Simulation summary

[PBEsol] Si₃C₂Ge(100) slab in I4̄m2, tetragonal, 4.9 Å slab: workfunction = 4.99 eV
[rVV10] C in R3̄m, rhombohedral, nanosheet, 3L: workfunction = 4.32 eV; vs experimental value: C (graphene, P63/mmc): work function 4.6 eV (monolayer)
[PBE] NiIrSi₂(010) slab in Pmc2₁, orthorhombic, 17.9 Å slab: workfunction = 4.69 eV
[PBEsol] hcp Al in P63/mmc, (10-10) surface, 7.4 Å film: workfunction = 4.48 eV; vs experimental value: Al (phase not stated): work function 4.28 eV (polycrystal or average over low-index faces)
[r2SCAN] NiFe₂Ru(110) slab in P4/mmm, tetragonal, 4.2 Å slab (remark: doubtful: the cells may differ in a second way, such as a distortion that only some of them made, so their differences needn't come from the stated change): workfunction = 4.79 eV
[PBE] ZrTiGe2Si2 in F222, (110) surface, 4.4 Å film: workfunction = 4.27 eV
[PBE] Pd₄Se(001) slab in P4̄2₁c, tetragonal, 8.5 Å slab: workfunction = 4.75 eV
[PBEsol] 3R-CaSi₂(112̄0) slab in R3̄m, rhombohedral, 9.5 Å slab: workfunction = 3.71 eV
[PBE] In(110) slab in Im3̄m, cubic, 5.4 Å slab: workfunction = 4.03 eV; vs experimental value: In (tetragonal, In type, I4/mmm): work function 4.08 eV
[PBEsol] CoFe, (001) film, about 8 Å thick ({110} on the underlying cubic axes): workfunction = 4.93 eV
[PBE] Pd₂GeSi(100) slab in Pmma, orthorhombic, 7.3 Å slab: workfunction = 4.75 eV
[PBE] Hf₄SeS₃Te₄, nanosheet (remark: doubtful): workfunction = 4.61 eV
[PBE] alpha-Fe(001) slab, 9.9 Å slab: workfunction = 3.90 eV; vs experimental value: work function 4.4 eV ((001) face, approximate value)
[PBEsol] rutile VO2 in P42/mnm, (100) surface, 4.5 Å film: workfunction = 5.44 eV; vs experimental value: VO2 (P21/c): work function 4.81 eV
[HSE06] BiSbSeTe₂, Zn replacing Bi (Zn(Bi)) in a sheet, site fraction 1/4 (remark: doubtful): workfunction = 5.40 eV
[r2SCAN] TiVC2 in P4/mmm, (110) surface, 12.6 Å film: workfunction = 4.11 eV
[PW91] Ag₂Y(100) slab in I4/mmm, tetragonal, 5.4 Å slab: workfunction = 3.60 eV
[WC] AgCoY₂Sb₂(112̄0) slab in R3m, rhombohedral, 6.8 Å slab: workfunction = 3.42 eV
[LDA] CoNiSi4 in P4/nmm, (100) surface, 7.5 Å film: workfunction = 5.17 eV
[HSEsol] MoWTe₃S, nanosheet (remark: doubtful: this k-mesh is coarse for a metal): workfunction = 4.44 eV
[LDA] AuInSe2 in R3m, sheet, 1 layer: workfunction = 4.80 eV
[LDA] hexagonal Ni₂P(101̄0) slab, 5.0 Å slab: workfunction = 5.06 eV
[r²SCAN+D3(BJ)] O1-CoO₂ in P3̄m1, trigonal, nanosheet, 2L: workfunction = 8.08 eV
[PBE] WC-type NbN(112̄0) slab, 4.4 Å slab: workfunction = 3.81 eV; vs experimental value: NbN (phase not stated): work function 3.92 eV